| compound | space group | functional | volume [Å³/atom] | observed |
|---|---|---|---|---|
| ordered Sn₁.₅Ge₀.₅C | P3m1 | DFT-PBE | 20.4 | - |
| tetragonal La₄Ni₃O₁₀ | - | DFT-PBEsol | 11.6 | La4Ni3O10 (Cmce): volume 12.16 Å³/atom (diffraction) |